Formula	Space group	Functional	Remark	Formation energy [eV per atom]	experiment
CoIr2PdSi8	#166	MACE-MPA-0 (machine-learned potential)	-	-0.40	-
Si5GeP8	Pm	DFT (PBEsol)	-	0.02	-
ZrSiSe	P4/nmm	DFT (PBE)	-	-1.09	-
Cu2V3S6Te	P-62m	PET-MAD-S 1.6 (machine-learned potential)	-	-0.79	-
BiCuF6K2	#123	PBE+D3	doubtful: it includes the strain energy of another functional's geometry	-2.24	-
ordered Hf0.5Ti0.5O2	#115	DFT (PBE)	doubtful: it includes the strain energy of another functional's geometry	-3.19	HfTiO4 (orthorhombic alpha-PbO2 type, disordered, Pbcn): formation enthalpy -2034 kJ/mol (powder, 298 K, oxide-melt solution calorimetry with tabulated oxide enthalpies)
N8Si5Zr	#82	DFT (PBE)	-	-0.95	-
C2CuN2Te2	#12	DFT (LDA)	-	0.50	-